First-principles data

Hg2MoO4·H2O [P-1] (no spin) was studied in r²SCAN+rVV10, where its volume equals 13 Å³ per atom. LaGeSi [I41md] was studied in linear response in PBEsol, where its electron-phonon coupling λ equals 0.73. Within r²SCAN+rVV10, Na2BiCuCl6 [R3] is found to have a formation energy of -1.5 eV per atom. LaPdGe3 [I4mm] was studied in phonons alone in r²SCAN, at 300 K, where its mean free path of electrons at 300 K in r2SCAN equals 11.1 nm. K4B10O15(OH)4 [C2/c] was studied in DFT-r2SCAN, where its volume equals 11 Å³ per atom. Experimentally, it has a volume of 11.06 Å³/atom (293 K, diffraction). KNa(IO3)2 [R3] was studied in DFT-r2SCAN (remark: without LO-TO splitting), where its highest zone-center phonon frequency equals 797 cm⁻¹. Within linear response in PBEsol, Lu3ScBi4 [Pm-3m] is found to have an electron-phonon coupling λ of 0.12. Within DFT-r2SCAN, CaC4O4 [C2/m] is found to have a volume of 13 Å³ per atom. Within DFT-r2SCAN, RbMnSb [P4/nmm] is found to have a density-of-states mass of the electrons of 1.27 mₑ, an electron mass in the lightest direction of 0.82 mₑ, an electron mass in the heaviest direction of 1.09 mₑ, an electrons' distance to the next band at their edge of 0.07 eV, a density-of-states mass of the holes of 2.73 mₑ and a hole mass in the lightest direction of 0.62 mₑ. Within phonons alone in r²SCAN, at 300 K, Nb3Os [Fm-3m] is found to have a mean free path of electrons at 300 K in r2SCAN of 14.6 nm. Within r²SCAN+rVV10, SrSbS2Cl [Pnma] is found to have a formation energy of -1.5 eV per atom. RaCO3 [R3m] was studied in r²SCAN, for one domain at 0 K, where its size of the longitudinal piezoelectric coefficient d along c equals 25.0 pC/N. Within r²SCAN+rVV10, from the optical spectrum, CsCl-type ZnTe is found to have a plasma energy of the free electrons of 8.85 eV. ScBeB [P63/mmc] was studied in DFT-r2SCAN, where its formation energy equals -0.4 eV per atom. ordered Hg0.5Zn1.5Al [P63/mmc] was studied in DFT-r2SCAN, where its density equals 7.54 g/cm³, its cohesive energy equals 1.90 eV/atom and its states at Fermi level equals 0.298 per eV per atom. A15 Mo3Si [Pm-3n] was studied in anisotropic Eliashberg theory in PBEsol, where its superconducting temperature by anisotropic Eliashberg theory equals 0.6 K. In experiments on Mo3Si (Pm-3n), the superconducting temperature is 1.3 K.